First-principles data

Task: estimate the PBEsol on HSE06 bands + spin-orbit coupling result for cubic boron arsenide (at a pressure of 2.5 GPa).
Answer: electron mobility at 300 K (mean over directions) 1390 cm²/(V s) and hole mobility at 300 K (mean over directions) 2128 cm²/(V s)

Q: What does DFT-PBEsol give for silver subfluoride (Ag2F) (under uniaxial strain of +2% in the [1-100] direction, other dimensions fixed)?
A: The density of states within about 0.2 eV of the Fermi level is 0.126 states/eV per atom, the Drude plasma energy (mean over directions) is 4.658 eV, the resistivity times mean free path, ρλ (mean over directions) is 22.95 10⁻¹⁶ Ω m², the energy relative to the unstrained cell is 2.184 meV/atom and the uniaxial stress, positive in tension is 2.337 GPa.

Q: What does DFT-PBEsol give for Ta2Ag (P-3m1)?
A: The resistivity times mean free path, ρλ (mean over directions) is 8.801 10⁻¹⁶ Ω m², the resistivity times mean free path, ρλ (in the basal plane) is 14.95 10⁻¹⁶ Ω m², the resistivity times mean free path, ρλ (along c) is 4.829 10⁻¹⁶ Ω m², the Poisson's ratio (Hill average) is 0.371, the longitudinal speed of sound in a polycrystal is 4.066 km/s and the transverse speed of sound in a polycrystal is 1.843 km/s.

Q: What does DFT-PBEsol give for O3-NaScO2?
A: The bulk modulus is 112 GPa.

Q: What does DFT-PBEsol give for cristobalite-like germanium diselenide (I-42d)?
A: The volume is 26.9 Å³ per atom.

In the lab, LaSi2 (tetragonal, ThSi2 type, I41/amd) shows a density of 5 g/cm³.
Q: What does DFT-r2SCAN give for lanthanum disilicide (LaSi2) (I4/mmm)?
A: The density is 4.126 g/cm³, the mean distance to the nearest neighbour is 2.468 Å, the lattice constant a is 4.374 Å, the lattice constant c is 8.207 Å and the mean distance from the Si site to its first shell of neighbours is 2.201 Å.

In the lab, Al2Cu (I4/mcm) shows a volume of 14.96 Å³/atom (diffraction).
Q: What does PET-OMat-S (machine-learned potential) give for Al2Cu (Immm)?
A: The volume is 14.6 Å³ per atom.

Experimentally, SiC (P63mc) has a band gap of 3.33 eV (2H, indirect).
Task: estimate the PBE0 result for wurtzite silicon carbide.
Answer: calculated band gap 3.91 eV

Task: estimate the DFT-HSE06 result for Al2AsSb (P-4m2) (+1.5% biaxial strain in (001), no Poisson relaxation).
Answer: calculated smallest direct gap 1.300 eV

Measurements on unstrained LaTe (Fm-3m) find a volume of 32.91 Å³/atom (diffraction).
Q: What does DFT-r2SCAN give for rocksalt lanthanum monotelluride (Fm-3m) ((111) biaxial strain, ε = -3%)?
A: The volume is 33.7 Å³ per atom.

Q: What does PBEsol on HSE06 bands + spin-orbit coupling give for InGaN2 (P3m1)?
A: The hole mobility at 300 K (in the basal plane) is 56.19 cm²/(V s), the hole mobility at 300 K (along c) is 32.71 cm²/(V s), the hole mobility at 300 K (in the strained plane, on average) is 56.19 cm²/(V s) and the hole mobility at 300 K (normal to the strained plane) is 32.71 cm²/(V s).

Q: What does MACE-MPA-0 (machine-learned potential) give for CsO3Br (R3m)?
A: The volume is 22.4 Å³ per atom.

Task: estimate the DFT-PBEsol result for PbCdSe2 (R-3m) (remark: doubtful).
Answer: static dielectric constant 64.9

Q: What does DFT-r2SCAN give for cobalt aluminide (CoAl) (Pm-3m) (in the RuAl lattice)?
A: The density of states within about 0.2 eV of the Fermi level is 0.573 states/eV per atom, the mean Fermi velocity is 4.196 10⁵ m/s, the spin polarisation near the Fermi level is 39.72 %, the largest spin moment on one atom is 0.528 μB, the Drude plasma energy (mean over directions) is 4.939 eV and the resistivity times mean free path, ρλ (mean over directions) is 9.910 10⁻¹⁶ Ω m².

Task: estimate the DFT (LDA) result for InB2N3 (P3m1) (remark: without LO-TO splitting).
Answer: highest zone-center phonon frequency 1231 cm⁻¹

Q: What does PBE0@PBE give for Ruddlesden-Popper barium orthostannate?
A: The calculated band gap is 5.13 eV.